DFT results

Task: estimate the DFT (r2SCAN) result for Ac3C4 (Cmmm).
Answer: bulk modulus B 77 GPa

Task: estimate the DFT (r2SCAN) result for ZrGa2 (Cmmm).
Answer: bulk modulus B 109 GPa

Q: What does r2SCAN+rVV10 give for Sc3Sb2Te (P63/mmc)?
A: The bulk modulus B is 72 GPa.

Q: What does DFT (r2SCAN) give for Ta2HgC (P63/mmc)?
A: The bulk modulus B is 197 GPa.

Q: What does r2SCAN+U give for HoCuO3 (Pnma)?
A: The bulk modulus B is 193 GPa.

Task: estimate the DFT (r2SCAN) result for TlV3O8 (P21/m).
Answer: bulk modulus B 32 GPa

Q: What does DFT-PBEsol give for AlWO4 (Pmn21)?
A: The bulk modulus B is 127 GPa.

Task: estimate the DFT (r2SCAN) result for CsCuTeSe3 (P213).
Answer: bulk modulus B 10 GPa

Task: estimate the DFT (r2SCAN) result for BaCaTaN3 (P21/c).
Answer: bulk modulus B 78 GPa

Q: What does r2SCAN+U give for Zn5Be4Fe3Si6O24 (P1)?
A: The bulk modulus B is 141 GPa.

Q: What does DFT (r2SCAN) give for NpTa3B4O16 (C222)?
A: The bulk modulus B is 280 GPa.

Task: estimate the DFT (r2SCAN) result for Ba4CaCo2N4 (P21/c).
Answer: bulk modulus B 44 GPa

Task: estimate the DFT (r2SCAN) result for Ru2HfGa (Fm-3m).
Answer: bulk modulus B 214 GPa

Q: What does DFT (r2SCAN) give for ScHfN2 (P4/nmm)?
A: The bulk modulus B is 248 GPa.

Task: estimate the r2SCAN+rVV10 result for Hf3TeS5 (P31m).
Answer: bulk modulus B 32 GPa

Task: estimate the DFT (r2SCAN) result for ZnIr2Se4 (Fd-3m).
Answer: bulk modulus B 101 GPa

Task: estimate the r2SCAN+rVV10 result for Sc2BeSi3 (P6/mmm).
Answer: bulk modulus B 108 GPa

Q: What does r2SCAN+U give for NiGeO3 (P21/c)?
A: The bulk modulus B is 135 GPa.

Task: estimate the DFT (r2SCAN) result for Ni2Be3Si (P31m).
Answer: bulk modulus B 180 GPa

Q: What does r2SCAN+rVV10 give for Cd2InAlSb2Te2 (C2)?
A: The bulk modulus B is 45 GPa.

Q: What does DFT (r2SCAN) give for CaLuHf2N4 (Imma)?
A: The bulk modulus B is 211 GPa.

Task: estimate the r2SCAN+U result for CrTaO4 (P42/n).
Answer: bulk modulus B 115 GPa
Experimentally, CrTaO4 (alloy, P42/mnm) has a bulk modulus of 181 GPa.

Task: estimate the DFT (r2SCAN) result for rock-salt PbSe (Fm-3m).
Answer: bulk modulus B 52 GPa
Measurements on PbSe (Fm-3m) find a bulk modulus of 54.1 GPa (298 K).

Q: What does DFT (r2SCAN) give for NbGaSi (Cmcm)?
A: The bulk modulus B is 159 GPa.

Q: What does DFT (r2SCAN) give for TaV4C5 (I4/m)?
A: The bulk modulus B is 313 GPa.

Q: What does r2SCAN+rVV10 give for W4Te2Se3S3 (R3m)?
A: The bulk modulus B is 48 GPa.

Task: estimate the r2SCAN+U result for CuFe2PtO4 (R-3m).
Answer: bulk modulus B 179 GPa

Q: What does r2SCAN+U+rVV10 give for CuNi2O3 (C2/m)?
A: The bulk modulus B is 196 GPa.

Task: estimate the DFT (r2SCAN) result for Ga2GeTe (I-42d).
Answer: bulk modulus B 53 GPa

Q: What does r2SCAN+rVV10 give for MgZn2S3 (I-4m2)?
A: The bulk modulus B is 74 GPa.

Q: What does DFT (r2SCAN) give for Ti3Be2Ge2 (Immm)?
A: The bulk modulus B is 135 GPa.

Task: estimate the r2SCAN+U result for MoO2F (P63/m).
Answer: bulk modulus B 27 GPa